{"compound": "BiNbC2", "space_group": "P63mc", "method": "LDA", "calculated direct band gap [eV]": 1.121}
{"compound": "orthorhombic Sc3Nb3Ni10B4", "space_group": "Amm2", "method": "PBE", "mean atomic volume [Å^3/atom]": 12.2}
{"compound": "monoclinic PdCl2", "space_group": "C2/m", "method": "vdW-DF2", "remark": "doubtful: it relaxed to a cell whose proportions differ from the given one's by over 8%; without LO-TO splitting", "highest phonon wavenumber at q = 0 (without LO–TO splitting) [cm⁻¹]": 283}
{"compound": "rhombohedral B6AlSb7", "space_group": "R3", "method": "SevenNet-l3i5 (machine-learned potential)", "remark": "without LO-TO splitting", "highest phonon wavenumber at q = 0 (without LO–TO splitting) [cm⁻¹]": 524}
{"compound": "coesite (SiO2)", "space_group": "C2/c", "method": "BKS (force field)", "mean atomic volume [Å^3/atom]": 11.6, "measured": "volume = 11.38 Å³/atom (diffraction)"}
{"compound": "monoclinic Sn5Ge3C2", "space_group": "Cm", "method": "PBEsol", "remark": "doubtful", "DOS near E_F (about ±0.2 eV) [states/eV per atom]": 0.089}
{"compound": "cubic CdZnIn4O8", "space_group": "F-43m", "method": "PBE", "mean atomic volume [Å^3/atom]": 13.9}
{"compound": "monoclinic HfZr2Se6", "space_group": "C2/m", "system": "uniaxial [100] strain of +2.4%, laterally clamped", "method": "rev-vdW-DF2", "remark": "doubtful: the gap is so narrow that the bands may be crossed or inverted", "calculated bandgap energy [eV]": 0.13}
{"compound": "monoclinic ZrHfO4", "space_group": "C2", "method": "SevenNet-0 (machine-learned potential)", "mean atomic volume [Å^3/atom]": 30.3}
{"compound": "monoclinic PbFe2O4", "space_group": "Cc", "method": "PBE", "calculated direct band gap [eV]": 1.542}
{"compound": "In3PAs2", "space_group": "Imm2", "method": "r2SCAN", "total energy with respect to the C2 configuration with 50% unlike-atom pairs [meV atom⁻¹]": 0.059}
{"compound": "WC-type MoN", "method": "PBE", "remark": "doubtful: it includes the strain energy of another functional's geometry", "relative energy vs. the P63mc polymorph [meV atom⁻¹]": 97.64}